DFT results

GGA-PBE run on Cs2AgBiCl6 double perovskite (Fm-3m) finished: εs = 15.2
HSE06@PBE run on B2AlSb3 (C2221, no. 20) finished: calculated lowest direct band-gap energy E_dir = 0.893 eV
GGA-PBE run on LaScO3 (R-3c), at 6 GPa finished: mh* (harmonic average over directions) = 0.832 m_e
r²SCAN run on PbO (P63/mmc, no. 194) finished: V/N = 17.4 Å³/atom; vs lab value: PbO (P4/nmm): volume = 19.88 Å³/atom (300 K, diffraction)
PET-MAD-S 1.6 (machine-learned potential) run on ordered CdS0.8Te0.2 (R3m, no. 160) finished: V/N = 27.1 Å³/atom
DFT-LDA run on MgFeO3 (R-3) finished: mean density of states in a window of roughly ±0.2 eV centred on EF = 0.578 states/eV per atom, spin polarization ratio near the Fermi energy = -100 %, maximum spin magnetic moment on a single atom = 1.731 μ_B
AM05 run on Ag2CoSn (Fm-3m, no. 225) finished: V/N = 16.3 Å³/atom
GGA-PBEsol run on HfSnSi2O8 (I-4m2, no. 119) finished: average electron effective mass = 0.42 m_e